DFT results

Li14P2N6O3 [P-3], +2.4% biaxial strain in the (0001) plane, other dimensions held / DFT (PBEsol) / electron effective mass m*: 0.61 m_0
Sr₃N₂ [C2/m], -3% strain applied along the [100] axis / PET-OMat-S (machine-learned potential) / atomic volume: 22 Å³/atom
HfNF [R-3m] / DFT (PBEsol) / calculated Eg: 2.4 eV
Mg₂CuAlTe₄ [I-42m] / DFT (r2SCAN) / lowest zone-center optical phonon frequency (negative if imaginary): 54.28 cm⁻¹
Rb₂PdNiH₆ [P-3m1] / OFR2 / atomic volume: 15 Å³/atom
HfZrCr6N8 [Fmmm] / DFT (r2SCAN) (remark: not the ground state) / atomic volume: 10 Å³/atom
K₂HfHF₅ [Amm2], under 8 GPa / PET-OMat-S (machine-learned potential) / atomic volume: 12 Å³/atom
Ti3Ir [Fm-3m] / hybrid DFT (HSE06) (remark: not the ground state) / VRH Poisson's ratio: 0.273 / isotropic aggregate VP: 5.904 km/s / transverse wave speed cT in a polycrystalline solid: 3.298 km/s / Debye temperature (elastic): 437.0 K [experimental value: Ti3Ir (Pm-3n): Debye temperature = 238 K (calorimetric, specific heat)]
NiVO4 [P2/c], on the lattice of FeVO4 / hybrid DFT (HSE06) / maximum site-projected spin moment: 1.339 μB
La₂Cu₂Au₃ [C2/m] / DFT (r2SCAN) / atomic volume: 21 Å³/atom
C₂₄H₁₂B₂N₄S₄ [P-1], under 2 GPa / r²SCAN+D3(BJ) / lowest zone-center optical phonon frequency (negative if imaginary): 41.88 cm⁻¹
Mn₂CoS₂O₄ [Cm], -1.6% strain applied along the [010] axis / rev-vdW-DF2 / average DOS within approximately ±0.2 eV of the Fermi level: 0.371 states/eV per atom / spin polarisation in the vicinity of the Fermi level: 70.53 % / maximum site-projected spin moment: 2.741 μB